Computed values

formula; space group; observed; method; result
B20 FeGe; P213; bulk modulus = 130 GPa (cubic B20, 295 K, high-pressure synchrotron powder diffraction); DFT (r2SCAN); bulk modulus K 106 GPa
Y₂NiSnSe₆; P2₁/m; -; r2SCAN+rVV10; E_form -1.22 eV per atom